r2SCAN meta-GGA gives a sheet of HfSnS2Se2 (-2% uniaxial strain in its plane, at right angles to a shortest lattice vector) an a-axis lattice constant of 3.739 Å, a unit-cell edge length b of 6.407 Å, an average nearest-neighbour interatomic distance of 2.578 Å, a thickness excluding van der Waals radii of 3.060 Å, a shortest S–X distance (X in the first shell) of 2.517 Å and a maximum distance from S to its first-shell neighbors of 2.685 Å.
DFT (PBE) predicts that a sheet of P has an a-axis lattice constant of 3.299 Å, a unit-cell edge length b of 4.623 Å, an average nearest-neighbour interatomic distance of 2.221 Å, a thickness excluding van der Waals radii of 2.103 Å, a shortest P–X distance (X in the first shell) of 2.221 Å and a maximum distance from P to its first-shell neighbors of 2.258 Å.
DFT (PBEsol) gives TiMoH in Cm, No. 8 (ε_[001] = -3%, uniaxial) an a-axis lattice constant of 4.824 Å, a unit-cell edge length b of 3.126 Å, a unit cell dimension c of 4.423 Å, a crystal density of 7.250 g/cm3, an average nearest-neighbour interatomic distance of 1.834 Å and a shortest Ti–X distance (X in the first shell) of 1.862 Å.
When AgBr (Fm-3m) is measured, a = 5.77 Å (sodium chloride structure, 298 K) and the density is 6.47 g/cm³ (single crystal, 293 K). r2SCAN meta-GGA gives B1 AgBr an a-axis lattice constant of 5.784 Å, a crystal density of 6.445 g/cm3 and an average nearest-neighbour interatomic distance of 2.892 Å.
In experiments on unstrained BN (wurtzite, P63mc), a = 2.55 Å (300 K) and the density is 3.49 g/cm³ (calculated from X-ray data). DFT (PBEsol) gives w-BN in P63mc (-1.5% uniaxial strain along [11-20]) an a-axis lattice constant of 2.536 Å, a unit cell dimension c of 4.206 Å, a crystal density of 3.550 g/cm3, an average nearest-neighbour interatomic distance of 1.546 Å, a shortest B–X distance (X in the first shell) of 1.546 Å and a maximum distance from B to its first-shell neighbors of 1.574 Å.
DFT (PBE) predicts that Ba₂SnTiO₆ in P4/mmm, No. 123 (-2% (001) biaxial strain) has an a-axis lattice constant of 4.037 Å, a unit cell dimension c of 8.316 Å, a crystal density of 6.583 g/cm3, an average nearest-neighbour interatomic distance of 2.178 Å, a shortest Ba–X distance (X in the first shell) of 2.851 Å and a maximum distance from Ba to its first-shell neighbors of 2.945 Å.
Experimentally, ScPb2TaO6 (Fm-3m) has a = 8.136 Å (powder X-ray diffraction). DFT (PBEsol) gives cubic ScPb2TaO6 in Fm-3m an a-axis lattice constant of 8.109 Å, a crystal density of 9.171 g/cm3 and an average nearest-neighbour interatomic distance of 2.168 Å.
DFT (PBEsol) gives NiHgF₃ in Pm-3m, No. 221 (opposite spins on successive (001) layers) an a-axis lattice constant of 3.993 Å, a crystal density of 8.251 g/cm3 and an average nearest-neighbour interatomic distance of 2.158 Å.
PBE+D3(BJ) predicts that WMo₂VTe₈ in Pm, No. 6 (+0.5% (001) biaxial strain) has an a-axis lattice constant of 6.352 Å, a unit-cell edge length b of 3.487 Å, a unit cell dimension c of 13.04 Å, a crystal density of 8.343 g/cm3, an average nearest-neighbour interatomic distance of 2.716 Å and a shortest Te–X distance (X in the first shell) of 2.657 Å.
DFT (PBE) gives LaAgTa₂O₇ in I-4m2, No. 119 (ε_[110] = +1%, uniaxial) an a-axis lattice constant of 3.933 Å, a unit cell dimension c of 21.62 Å, a crystal density of 7.155 g/cm3, an average nearest-neighbour interatomic distance of 2.054 Å, a shortest O–X distance (X in the first shell) of 1.811 Å and a maximum distance from O to its first-shell neighbors of 2.252 Å.
DFT (PBEsol) gives L10 MnGa in P4/mmm, No. 123 (+1% (001) biaxial strain) an a-axis lattice constant of 2.714 Å, a unit cell dimension c of 3.535 Å, a crystal density of 7.951 g/cm3, an average nearest-neighbour interatomic distance of 2.609 Å, a shortest Mn–X distance (X in the first shell) of 2.609 Å and a maximum distance from Mn to its first-shell neighbors of 2.714 Å.
When Nb2O5 (phase not stated) is measured, the density is 4.47 g/cm³ (given as specific gravity). DFT (PBE) predicts that Nb₂O₅ in I4/mmm, No. 139 has an a-axis lattice constant of 5.253 Å, a unit cell dimension c of 9.620 Å, a crystal density of 3.326 g/cm3, an average nearest-neighbour interatomic distance of 1.911 Å and a d_min(Nb–any atom) of 1.889 Å.
When FeVO4 (P-1) is measured, the density is 3.6 g/cm³. DFT (PBEsol) predicts that FeVO₄ in Cmmm, No. 65 has an a-axis lattice constant of 6.270 Å, a unit-cell edge length b of 6.306 Å, a unit cell dimension c of 2.758 Å, a crystal density of 5.202 g/cm3 and an average nearest-neighbour interatomic distance of 1.867 Å.
In experiments on YNbO4 (C2/c) at ambient pressure, the density is 5.52 g/cm³. DFT (PBE) predicts that YNbO₄ in P-4m2, No. 115 (external pressure of 16 GPa) has an a-axis lattice constant of 3.519 Å, a unit cell dimension c of 5.232 Å, a crystal density of 6.301 g/cm3, an average nearest-neighbour interatomic distance of 2.086 Å, a shortest O–X distance (X in the first shell) of 2.017 Å and a maximum distance from O to its first-shell neighbors of 2.518 Å.
r2SCAN+D3(BJ) predicts that NbWS₄ in Cm, No. 8 (ε_[010] = -4.5%, uniaxial) has an a-axis lattice constant of 12.30 Å, a unit-cell edge length b of 3.108 Å, a unit cell dimension c of 5.710 Å, a crystal density of 6.252 g/cm3, an average nearest-neighbour interatomic distance of 2.408 Å and a shortest S–X distance (X in the first shell) of 2.395 Å.
PBE+U gives Li8Eu2Nd5Si10 in Cmmm an a-axis lattice constant of 6.854 Å, a unit-cell edge length b of 33.41 Å and a unit cell dimension c of 4.423 Å.
DFT (PBE) predicts that Cr₂PI in Pmn2₁, No. 31 (ε_[001] = +2%, uniaxial) has an a-axis lattice constant of 3.745 Å, a unit-cell edge length b of 6.657 Å, a unit cell dimension c of 6.442 Å, a crystal density of 5.415 g/cm3, an average nearest-neighbour interatomic distance of 2.563 Å and a shortest Cr–X distance (X in the first shell) of 2.400 Å.
DFT (PBE) gives Hf3ZrN2 in Amm2 an a-axis lattice constant of 3.266 Å, a unit-cell edge length b of 7.552 Å, a unit cell dimension c of 7.621 Å, a crystal density of 11.57 g/cm3, an average nearest-neighbour interatomic distance of 2.239 Å and a shortest N–X distance (X in the first shell) of 2.232 Å.
When Cs2TiF6 (P-3m1) is measured, a = 6.213, c = 5.004 Å (295 K, diffraction) and the density is 4.1 g/cm³. r2SCAN meta-GGA predicts that Cs₂TiF₆ in P-3m1, No. 164 has an a-axis lattice constant of 6.206 Å, a unit cell dimension c of 4.954 Å, a crystal density of 4.298 g/cm3, an average nearest-neighbour interatomic distance of 2.163 Å, a shortest F–X distance (X in the first shell) of 1.884 Å and a maximum distance from F to its first-shell neighbors of 1.884 Å.
DFT (PBEsol) gives Al5BN3P3 in Cm (at 12 GPa) an a-axis lattice constant of 13.64 Å, a unit-cell edge length b of 2.790 Å, a unit cell dimension c of 8.076 Å, a crystal density of 3.249 g/cm3, an average nearest-neighbour interatomic distance of 1.906 Å and a shortest Al–X distance (X in the first shell) of 1.831 Å.
PBE+D3(BJ) gives AlB5N6 in P-6m2 an a-axis lattice constant of 2.648 Å, a unit cell dimension c of 19.45 Å, a crystal density of 2.321 g/cm3, an average nearest-neighbour interatomic distance of 1.529 Å, a shortest B–X distance (X in the first shell) of 1.529 Å and a maximum distance from B to its first-shell neighbors of 1.529 Å.
When KNi2Se2 (I4/mmm) at ambient pressure is measured, a = 3.904, c = 13.443 Å (diffraction). DFT (PBE) predicts that KNi₂Se₂ in I4/mmm, No. 139 (external pressure of 1.5 GPa) has an a-axis lattice constant of 3.933 Å, a unit cell dimension c of 12.82 Å, a crystal density of 5.266 g/cm3 and an average nearest-neighbour interatomic distance of 2.570 Å.
Measurements on FePt (P4/mmm) find a = 2.722, c = 3.7 Å. Measurements on FePt (tetraferroplatinum, P4/mmm) find a density of 15.07 g/cm³. DFT (PBE) gives L10 FePt in P4/mmm, No. 123 an a-axis lattice constant of 2.724 Å, a unit cell dimension c of 3.770 Å, a crystal density of 14.90 g/cm3, an average nearest-neighbour interatomic distance of 2.695 Å, a shortest Fe–X distance (X in the first shell) of 2.695 Å and a maximum distance from Fe to its first-shell neighbors of 2.724 Å.
DFT (PBE) predicts that GeSb₂Se₄ in I-4m2, No. 119 has an a-axis lattice constant of 5.732 Å, a unit cell dimension c of 11.33 Å, a crystal density of 5.639 g/cm3 and an average nearest-neighbour interatomic distance of 2.835 Å.
DFT (PBEsol) predicts that CuSnO₂ in Imma, No. 74 (+1% (100) biaxial strain) has an a-axis lattice constant of 5.308 Å, a unit-cell edge length b of 5.464 Å, a unit cell dimension c of 9.364 Å, a crystal density of 5.240 g/cm3, an average nearest-neighbour interatomic distance of 2.010 Å and a shortest O–X distance (X in the first shell) of 1.934 Å.
DFT (PBEsol) predicts that HfTi7N8 in P2/m (-1.5% biaxial strain in the (100) plane) has an a-axis lattice constant of 5.256 Å, a unit-cell edge length b of 2.959 Å, a unit cell dimension c of 9.810 Å, a crystal density of 6.916 g/cm3, an average nearest-neighbour interatomic distance of 2.088 Å and a shortest Ti–X distance (X in the first shell) of 2.075 Å.
DFT (PBEsol) predicts that ScMn₆Sn₃Si₃ in P-6m2, No. 187 (-1.2% (0001) biaxial strain) has an a-axis lattice constant of 5.031 Å, a unit cell dimension c of 8.603 Å, a crystal density of 7.176 g/cm3, an average nearest-neighbour interatomic distance of 2.540 Å, a shortest Mn–X distance (X in the first shell) of 2.459 Å and a maximum distance from Mn to its first-shell neighbors of 2.676 Å.
DFT (PBEsol) predicts that Ta₂Nb₃MoC₆ in P3m1, No. 156 (-3% (11-20) biaxial strain) has an a-axis lattice constant of 3.080 Å, a unit cell dimension c of 14.84 Å, a crystal density of 10.75 g/cm3, an average nearest-neighbour interatomic distance of 2.141 Å, a shortest Ta–X distance (X in the first shell) of 2.141 Å and a maximum distance from Ta to its first-shell neighbors of 2.206 Å.
PBE+D3(BJ) predicts that Al₄Te₂SeS in P3m1, No. 156 has an a-axis lattice constant of 3.859 Å, a unit cell dimension c of 16.48 Å, a crystal density of 3.705 g/cm3, an average nearest-neighbour interatomic distance of 2.517 Å, a shortest Te–X distance (X in the first shell) of 2.622 Å and a maximum distance from Te to its first-shell neighbors of 2.623 Å.
Measurements on CdO (cubic, Fm-3m) find a density of 8150 kg/m³ (298 K). DFT (PBEsol) predicts that wurtzite CdO has an a-axis lattice constant of 3.638 Å, a unit cell dimension c of 5.687 Å, a crystal density of 6.544 g/cm3 and an average nearest-neighbour interatomic distance of 2.192 Å.
DFT (PBEsol) predicts that Li4H4SeSO10 in P1 has an a-axis lattice constant of 4.854 Å, a unit-cell edge length b of 5.543 Å, a unit cell dimension c of 8.313 Å, a crystal density of 2.349 g/cm3, an average nearest-neighbour interatomic distance of 1.470 Å and a shortest Li–X distance (X in the first shell) of 1.917 Å.
DFT (PBE) predicts that RuIrSi₄ in P4/mmm, No. 123 (+2% (110) biaxial strain) has an a-axis lattice constant of 3.877 Å, a unit cell dimension c of 6.207 Å, a crystal density of 7.229 g/cm3, an average nearest-neighbour interatomic distance of 2.478 Å, a shortest Ru–X distance (X in the first shell) of 2.475 Å and a maximum distance from Ru to its first-shell neighbors of 2.475 Å.